Calculated properties

Calculations on HfMo₂ (space group Fd3̄m, no. 227) with DFT-LDA yield a formation energy of -0.2 eV/atom. As measured, it has a formation enthalpy of -19.2 kJ/mol, or -0.06633 eV/atom (powder, high-temperature direct synthesis calorimetry). With r2SCAN0, we obtain for cubic CaF₃Rb a calculated band gap of 10.0 eV. Measurements on it find a band gap of 10.8 eV (perovskite, impurity luminescence excitation spectrum).